Computed values

LiCs2SbI6 in P4/mmm; DFT-LDA; volume: 39.9 Å³ per atom
LiNbO3-type ZnSnO3 in R3c, +2% uniaxial strain along [11-20]; rigid-ion Morse (force field); energy relative to the unstrained cell: 3.372 meV/atom; uniaxial stress, positive in tension: 4.935 GPa
yellow-phase cesium lead triiodide; DFT (PBEsol); lattice constant a: 10.43 Å; lattice constant b: 4.763 Å; lattice constant c: 17.64 Å; density: 5.462 g/cm³; mean distance to the nearest neighbour: 3.294 Å; shortest distance from Pb to another atom: 3.079 Å [experimental value: a = 10.45, b = 4.796, c = 17.76 Å (single crystal, 295 K, single-crystal X-ray diffraction, on the paper's own axes)]
cubic perovskite STO, +4.5% (001) biaxial strain, out-of-plane dimension fixed; DFT (PBE); theoretical band gap: 1.61 eV [experimental value: unstrained SrTiO3 (perovskite, Pm-3m): band gap = 3.25 eV (indirect)]
SnSSe in Cm, Cm order with 50% unlike pairs; DFT (r2SCAN); theoretical band gap: 1.02 eV [experimental value: SnSSe (alloy, P-3m1): band gap = 1.59 eV (nanostructure, diffuse reflectance)]
Mg2Pb in Fm-3m, +3% uniaxial strain along [001], other dimensions held; EAM (force field); lowest optical phonon at the zone centre (negative if imaginary): 141.8 cm⁻¹
ordered InP0.5Sb0.5 in R3m; PET-OMat-S (machine-learned potential); elastic constant C44: 16.96 GPa
Mn3GeC2 in P63/mmc; DFT (PBE); formation energy: 0.03 eV per atom
ordered Ge0.25Si0.75 in P-4m2; GFN1-xTB (tight binding); volume: 22.6 Å³ per atom
ordered AlAs0.5Sb0.5 in P3m1; DFT (PBEsol); elastic constant C33: 126.4 GPa; elastic constant C44: 25.71 GPa
beta-Fe2PO5 in I41/amd, at 5 GPa; DFT (PBEsol); net magnetic moment: 0.00 μB per atom
NiPdGe2 in Pmn21, under uniaxial strain of +1% in the [001] direction; DFT (PBEsol); lattice constant a: 3.500 Å; lattice constant b: 5.527 Å; lattice constant c: 6.039 Å; density: 8.824 g/cm³; mean distance to the nearest neighbour: 2.409 Å; shortest distance from Pd to its first shell of neighbours: 2.399 Å
VTiO4 in I-4m2, (001) plane strained biaxially by -1.5%; DFT-LDA; density of states within about 0.2 eV of the Fermi level: 0.524 states/eV per atom; spin polarisation near the Fermi level: 82.77 %; largest spin moment on one atom: 0.770 μB; energy relative to the unstrained cell: 4.621 meV/atom; mean in-plane stress, positive in tension: -4.410 GPa
zinc-blende TaN in F-43m; optB88-vdW; density of states within about 0.2 eV of the Fermi level: 0.639 states/eV per atom; mean Fermi velocity: 3.830 10⁵ m/s
W2Mo5N7 in P-6m2, -1.5% biaxial strain in the (0001) plane; DFT (PBE); density of states within about 0.4 eV of the Fermi level: 0.549 states/eV per atom; energy relative to the unstrained cell: 9.624 meV/atom; mean in-plane stress, positive in tension: -9.992 GPa
Hf2Mo5N7 in C2/m; DFT (PBE) (remark: without LO-TO splitting); highest zone-center phonon frequency: 597 cm⁻¹